Simulation summary

Q: What does DFT-HSE06 give for HgMg3S3Te in #160 (same cell size and shape as HgCd3S3Te)?
A: The calculated Eg (direct) is 0.885 eV.

Task: estimate the vdW-DF3-opt2 result for K3NbO8 in I-42m.
Answer: calculated Eg (direct) 2.995 eV

Q: What does GW (G₀W₀@r2SCAN) give for Ca5MgTe5S in Cm?
A: The calculated Eg (direct) is 3.618 eV.

Q: What does DFT (LDA) give for NaLaTi2O6 in P4/mmm (at 2.5 GPa)?
A: The calculated Eg (direct) is 2.092 eV.

Q: What does DFT-HSE06 give for AgBGeO4 in #82?
A: The calculated Eg (direct) is 4.205 eV and the median of the optical transition energies is 12.71 eV.

Task: estimate the r2SCANh result for ordered AlAs0.875Sb0.125 in #146.
Answer: calculated Eg (direct) 0.929 eV and median of the optical transition energies 4.131 eV

Q: What does DFT-HSE06 give for CsNaBi2Ti4O12 in #38 (biaxially strained by -1.5% in the (001) plane, cell otherwise fixed)?
A: The calculated Eg (direct) is 4.103 eV, the energy difference ΔE with respect to the unstrained lattice is 4.658 meV/atom and the average in-plane normal stress (+ tensile, − compressive) is -3.604 GPa.

Task: estimate the r2SCAN0 result for Cu2AlGaSSe3 in #1.
Answer: calculated Eg (direct) 2.903 eV

Task: estimate the DFT-PBEsol result for PdSnF6 in #166 (same cell size and shape as PdPbF6).
Answer: calculated Eg (direct) 1.252 eV

Q: What does DFT-HSE06 give for SrCu2O2 in #141 (+1.5% (110) biaxial strain)?
A: The calculated Eg (direct) is 3.138 eV.
Measurements on SrCu2O2 (I41/amd) find a band gap of 3.2 eV (p-type).

Task: estimate the DFT-HSE06 result for YIn2Ga2N5 in #71 (same cell size and shape as ScIn2Ga2N5).
Answer: calculated Eg (direct) 2.100 eV

Task: estimate the DFT-r2SCAN result for HfGeO4 in #12 (remark: doubtful: two programs disagree under PBEsol).
Answer: calculated Eg (direct) 4.456 eV

Task: estimate the DFT-HSE06 result for ordered Mg0.25Zn0.75O in #26.
Answer: calculated Eg (direct) 3.020 eV
In experiments on Mg0.25Zn0.75O (alloy, wurtzite, P63mc), the band gap is 3.8 eV (film, 300 K, optical absorption).

Task: estimate the DFT (LDA) result for CTe2 in #60.
Answer: calculated Eg (direct) 0.612 eV

Task: estimate the DFT (LDA) result for NaCaIrH6 in #129 (-0.8% (001) biaxial strain).
Answer: calculated Eg (direct) 3.256 eV

Q: What does DD-r2SCANH give for Mg2GeO4 in #122 (-3% (001) biaxial strain)?
A: The calculated Eg (direct) is 7.040 eV.
As measured, Mg2GeO4 (spinel, Fd-3m) has an optical gap of 5.1 eV (film, spectroscopic ellipsometry).

Task: estimate the PBEsol+D3 result for LaF3 in #194 (uniaxial [0001] strain of -1%).
Answer: calculated Eg (direct) 6.209 eV
Experimentally, unstrained LaF3 (P-3c1) has a band gap of 11.2 eV (at an unstated temperature).

Task: estimate the DD-RSH-CAM result for C14H8S6 in #14 (under 2 GPa pressure).
Answer: calculated Eg (direct) 2.542 eV

Task: estimate the MS-PBEl result for TiMo2S6 in #8 (remark: doubtful: the gap is so narrow that the bands may be crossed or inverted).
Answer: calculated Eg (direct) 0.247 eV

Task: estimate the DFT-PBEsol result for In2Al5P3As4 in #160 (under 1 GPa pressure).
Answer: calculated Eg (direct) 1.027 eV

Q: What does DFT-HSE06 give for PbLaAlS4 in #11?
A: The calculated Eg (direct) is 3.186 eV.

Q: What does GW (G₀W₀@HSE06) give for PtSi2O4 in P21/c?
A: The calculated Eg (direct) is 3.182 eV and the median of the optical transition energies is 9.788 eV.

Task: estimate the B1WC result for Na2AgPS4 in #82 (same cell size and shape as Na2AgAsS4).
Answer: calculated Eg (direct) 3.155 eV

Q: What does RS-DDH give for C4H3Cl2NS in #14?
A: The calculated Eg (direct) is 5.829 eV.